[MS-B86bl] BiCa2NZn (P2_1/m) (remark: doubtful: it includes the strain energy of another functional's geometry): heat of formation = -0.6 eV per atom
[TASK] HgPo (P3121): calculated E_g^dir = 0.617 eV
[PBEsol] Cu2InIrSc4 (R-3m): DOS within ~0.2 eV of E_F = 0.630 states/eV per atom, G_H = 43.14 GPa, Young's modulus (Voigt–Reuss–Hill average) = 113.9 GPa, C11 = 169.2 GPa, C12 = 87.89 GPa, C13 = 59.75 GPa
[EAM (force field)] Ta6TiW5 (Immm): K_0 = 216 GPa
[PBEsol] AsNdOZn (100) (P4/nmm), film thickness 4.0 Å: average nearest-neighbour interatomic distance = 2.311 Å, film thickness (nucleus to nucleus) = 2.915 Å, minimum distance between any two atoms = 2.189 Å
[PBEsol] Al4Pt2RhRu (P4mm): cell volume per atom = 14 Å³/atom
[vdW-DF3-opt2] As4Pd3Sr2Ti (P-4m2), neutral Ti(Pd) defect (5-fold site), 40-atom simulation cell: DOS within ~0.4 eV of E_F = 0.549 states/eV per atom
[r2SCAN] AlCaCuZn (R3m): DOS within ~0.2 eV of E_F = 0.387 states/eV per atom, Fermi velocity averaged over the Fermi surface = 7.122 10⁵ m/s
[r2SCAN+SOC] Hf4ZrC5 (I4/mmm), (110) surface, 6.9 Å film (remark: doubtful: it includes the strain energy of another functional's geometry): surface formation energy = 1.9 J/m^2
[rev-vdW-DF2] ClI3MoO (Cm): DOS within ~0.4 eV of E_F = 0.535 states/eV per atom
[SevenNet-l3i5 (machine-learned potential)] Cr3Mn2O16VW2 (Imm2) (remark: not the ground state): largest normal-mode wavenumber at the simulation cell's Brillouin-zone center = 858.1 cm^-1, MnCr2WO8–MnV2WO8 mixing energy (Cmmm endmembers as reference) = -8.475 meV/atom
[r2SCAN+rVV10] Ta4Nb5 (P-3m1), Pb substituting for Ta (next to 8 Nb), 1 in 16 (remark: doubtful: it includes the strain energy of another functional's geometry): ΔE_sub = 0.4 eV
[r2SCAN+rVV10] AsCoNi (F-43m), Mn(Co) defect, sublattice concentration 1/8: ΔE_sub = 0.3 eV
[r2SCAN] W2MoGe2Si4 (Fmm2): DOS within ~0.4 eV of E_F = 0.133 states/eV per atom
[r2SCAN] Pb4SSeTe2 (P2/m), neutral V(Pb) defect (next to 1 S, 2 Se and 3 Te), 32 atoms per supercell, pure elements as reference: E_f = 2.5 eV
[HSE06] LaNi2ScSn2 (10-10) (P-3m1), film thickness 11.5 Å: calculated band-gap energy = 0.0 eV
[HSE06] GdInPt2, (10-10) slab, thickness ≈ 8 Å, La substituted for the outermost Gd: DOS within ~0.2 eV of E_F = 0.398 states/eV per atom, spin polarization around the Fermi energy = -0.57 %, largest atomic spin magnetic moment = 7.040 Bohr magnetons
[HSE06] BaHfS3 (10-10) (R-3c), film thickness 6.1 Å: conduction band minimum below the vacuum level = 3.5 eV
[HISS] Ge2MnRhSr, (100) slab, thickness ≈ 8 Å, Ti substituted for the outermost Mn: DOS within ~0.2 eV of E_F = 0.365 states/eV per atom, spin polarization around the Fermi energy = 15.05 %, largest atomic spin magnetic moment = 4.131 Bohr magnetons
[HSE06] SnPSe3 (Pc) (remark: doubtful: this method may have relaxed the cell to another structure than the given one): calculated largest energy gap near the Fermi level = 2.275 eV, calculated HOMO-LUMO energy gap ΔE_HL = 2.275 eV; vs experiment: band gap = 2.0 eV (77 K)
[rVV10] P2WO8 (P-3m1), sheet, 1 layer: cleaving energy = 0.8 J/m^2
[r2SCAN+SOC] BiIn2Sr (100) (Pmmn), film thickness 9.7 Å: surface formation energy = 0.4 J/m^2
[HSE06] Ba2PdSr3 (100) (Immm), film thickness 8.8 Å: work function = 2.5 eV
[vdW-DF] Ni2SnZr2 (100) (P4_2/mnm), film thickness 7.0 Å (remark: doubtful: it includes the strain energy of another functional's geometry): surface formation energy = 1.8 J/m^2